First-principles data

PBEsol run on TeO3 in R-3c finished: median photon energy of the optical transitions = 6.386 eV
r²SCAN run on Rb4Au2SbBi in Amm2, Au-site Cd, 1 in 8 (remark: doubtful) finished: net spin magnetization integrated over the cell = 0.250 μ_B, maximum spin magnetic moment on a single atom = 0.026 μ_B
r²SCAN run on laurionite-type HPbOI (010) surface, 4.2 Å film finished: calculated E_g (direct) = 3.071 eV
PBEsol run on Be4CdZn3Te8 in P3m1, neutral Be vacancy (site 2 of 4), 48-atom cell, from the pure elements (remark: doubtful) finished: formation enthalpy = 1.85 eV
PBEsol run on SrRhAs in P6_3/mmc finished: bulk modulus B_0 = 81 GPa
PBEsol run on Mg2AuAg in Fm-3m finished: ΔH_f = -0.44 eV atom⁻¹
r²SCAN run on Ni2AuSn4 in R-3m finished: a = 4.240 Å, c = 26.58 Å, density ρ = 9.502 g/cc, average nearest-neighbor distance = 2.639 Å, shortest nearest-neighbor distance = 2.604 Å [expt.: a = 4.226 Å (diffraction)]
PET-OMat-S (machine-learned potential) run on Mg3SSe2 in Immm, (100) surface, 9.5 Å film finished: surface energy per unit area = 0.78 J/m2
r2SCAN+D3(BJ)-ATM run on K2HgSeTe in P21/m, (010) surface, 9.1 Å film finished: surface energy per unit area = 0.35 J/m2
r²SCAN run on ScRhGe in P-62m finished: calculated band gap E_g = 0.00 eV
CAM-B3LYP run on monoclinic indium digermanate finished: calculated largest spacing between adjacent energy levels near the Fermi level = 6.982 eV, calculated occupied-unoccupied gap = 6.982 eV [expt.: band gap = 4.43 eV]
r²SCAN run on MoMnGaC (11-20) surface in P-3m1, 5.9 Å film finished: N(E) within ~0.2 eV of E_F = 0.558 states/eV per atom, spin polarisation of the electronic states near the Fermi level = -8.87 %, maximum spin magnetic moment on a single atom = 3.122 μ_B